Calculated properties

Sc2In (P63/mmc) by PET-MAD-S 1.6 (machine-learned potential) -> mean atomic volume 23.1 Å^3/atom
Al2CS(11-20) slab (R3m), film 5.1 angstroms in thickness by PET-MAD-S 1.6 (machine-learned potential) -> surface formation energy 1.00 J m-2
ordered Hf0.25Ti0.75Si (Pmmm) by PBEsol -> mean atomic volume 14.8 Å^3/atom
LaAsI6 (R3) by LDA -> hole effective mass (harmonic mean over directions) 1.808 m_e, G_H 6.08 GPa, Young's modulus (Voigt–Reuss–Hill average) 15.76 GPa, highest Gamma-point phonon wavenumber of the calculated cell 180.3 1/cm, Poisson's ratio (Voigt–Reuss–Hill average) 0.297
w-boron nitride, Ti-on-B substitution, on 1 of 24 sublattice sites by HSEsol -> calculated largest energy gap near the Fermi level 2.348 eV, calculated energy of the lowest unoccupied state relative to the highest occupied state 2.322 eV, maximum atom-resolved spin moment 0.839 Bohr magnetons [measured: undoped BN (hexagonal, P63/mmc): band gap = 5.97 eV (single crystal)]
Na2SeO4 (Fddd), neutral O vacancy, 28-atom cell, from the pure elements by TPSS (remark: doubtful: it includes the strain energy of another functional's geometry) -> E_f 1.08 eV
Cs2HfCl6 (Fm-3m), (110) surface, 10.9 Å film by PBE -> electron affinity 3.04 eV
rock-salt lanthanum antimonide(001) slab (Fm-3m), film 6.5 angstroms in thickness by PBEsol -> surface formation energy 0.57 J m-2
Ba2ZrS4(100) slab (I4/mmm), film 12.3 angstroms in thickness by HSE06@PBE -> calculated direct band gap 2.083 eV
Pb3C2Ge (P3m1), (11-20) surface, 3.9 Å film by PBEsol -> N(E) within ~0.2 eV of E_F 0.330 states/eV per atom
KI (Fm-3m) by PBE+D3(BJ) -> mean atomic volume 43.1 Å^3/atom [measured: volume = 44.09 Å³/atom (diffraction)]
zinc-blende titanium carbide by PBEsol -> unit-cell edge length a 4.690 angstrom
Li2NbOsO6 (R-3), Bi substituting for Nb, 1 in 4 by LDA (remark: doubtful: it includes the strain energy of another functional's geometry) -> energy of substitution 6.61 eV
Ti4Nb3Al9 (P4/mmm), Zr-on-Ti substitution (site 3 of 3), on 1 of 8 sublattice sites by PET-MAD-S 1.6 (machine-learned potential) -> energy of substitution -0.12 eV
InGaNAs (R3m) by LDA -> N(E) within ~0.2 eV of E_F 0.306 states/eV per atom
Fe4Co (R-3m), (10-11) surface, 4.2 Å film by PBEsol (remark: doubtful) -> surface formation energy 3.49 J m-2
yttrium niobate (YNbO4) (P2/c), (010) surface, film 10.8 angstroms in thickness by r2SCAN (remark: doubtful: it includes the strain energy of another functional's geometry) -> surface formation energy 1.46 J m-2
B1 indium nitride, neutral In antisite on the N site, 32 atoms per supercell by PBEsol -> mean outward relaxation of the nearest neighbours around the defect 0.220 angstrom, maximum atomic displacement in the host lattice 0.220 angstrom
CaPbHf2O6 (Pmm2) by HSE06 -> calculated band gap 4.56 eV
silicon nitride (Si3N4), slab cut parallel to the (0001) plane, ≈7 Å thick, N → Sb substitution at the outermost N sites by HSE06@PBE -> electron affinity 3.42 eV
ZrPtSi2(100) slab (Pmn2_1), film 4.1 angstroms in thickness by LDA -> N(E) within ~0.2 eV of E_F 0.459 states/eV per atom
marcasite-type copper diselenide(100) slab, film 5.0 angstroms in thickness by PBEsol -> vacuum work function 5.09 eV
Sn3S3TeSe2, free-standing 2D crystal by r2SCAN (remark: doubtful) -> electron affinity 5.58 eV
ordered Sn0.25Ge0.625Si0.125 (P3m1), Sb-on-Sn substitution (next to 3 Ge and 1 Si), on 1 of 8 sublattice sites by PET-OMat-S (machine-learned potential) -> energy of substitution 0.25 eV
ordered Zr0.5Hf0.5O2 (P-4m2), neutral vacancy on the Zr sublattice, 24-atom supercell, referenced to the pure elements by SevenNet-0+D3(BJ) (machine-learned potential) -> E_f 15.78 eV
PbCaTi2O6 (I-42m) by PBE -> calculated band gap 1.91 eV
ZrTi2FeNi2(010) slab (P2_1/m), film 4.1 angstroms in thickness by PBE (remark: doubtful) -> calculated band gap 0.00 eV
aragonite-type lead carbonate(010) slab, film 5.2 angstroms in thickness by PBEsol -> calculated band gap 3.80 eV [measured: bulk PbCO3 (Pnma): band gap = 4.4 eV]
Fe2CuNi(110) slab (P4/mmm), film 7.1 angstroms in thickness by PET-OMat-S (machine-learned potential) -> surface formation energy 2.17 J m-2
lanthanum yttrium sulfide (LaYS3) (P3m1), (11-20) surface, film 9.0 angstroms in thickness by HSE06@PBE -> calculated direct band gap 3.475 eV [measured: bulk LaYS3 (P21/m): band gap = 2.0 eV (at an unstated temperature)]
niobium (Nb), (311) surface, film 5.5 angstroms in thickness by PW91 -> vacuum work function 3.64 eV [measured: work function = 4.29 eV ((311) face)]
MnVSi2(100) slab (P2_1), film 4.6 angstroms in thickness by PBE -> ionization energy 4.40 eV